First-principles data

TlIrI$_6$ (space group R-3m, no. 166)
functional: HSE06 hybrid DFT
calculated electronic band gap: 0.88 eV

Ga$_4$SnTeSe$_3$ (space group Pnma, no. 62)
functional: r2SCAN+rVV10
E$_{compound}$ − E$_{competing}$ phases: 28 meV per atom

TaO(AsO$_4$) (space group P2$_1$/c, no. 14)
functional: r2SCAN meta-GGA
formation energy from the elements: -2.23 eV/atom

HfSeS (space group P3m1)
functional: r2SCAN meta-GGA
volume: 25.1 Å^3/atom

LiMgRh3Cd (space group P-6)
functional: DFT (PBE)
mass density: 8.26 g cm⁻³
E$_{compound}$ − E$_{competing}$ phases: 91 meV per atom
cohesive energy E$_c$: 3.69 eV/atom
total DOS at the Fermi energy: 0.53 per eV per atom

TlAsO$_4$ (space group I-4, no. 82)
functional: r2SCAN, averaged at 300 K
average effective mass of holes: 3.61 mₑ

SrInPO$_4$ (space group Pnma, no. 62)
functional: r2SCAN+rVV10
formation energy from the elements: -2.58 eV/atom

MgAl$_2$S$_4$ (space group Fd-3m, no. 227)
functional: r2SCAN meta-GGA
volume: 18.9 Å^3/atom
expt.: MgAl2S4 (Pnma): volume = 19.10 Å³/atom (diffraction)